Simulation summary

r²SCAN+U+rVV10 run on W3O8 in Pbam, #55 finished: bulk modulus B = 197 GPa
r2SCAN meta-GGA run on Mg2GeO4 in Fd-3m, #227 finished: average volume per atom = 10.0 Å^3/atom [measured: volume 10.01 Å³/atom (diffraction)]
r2SCAN meta-GGA run on Ti2N in P-31m, (10-11) surface finished: E_vac − EF = 2.96 eV
r2SCAN meta-GGA run on YLa3O6 in R-3, #148 finished: E_form = -3.74 eV per atom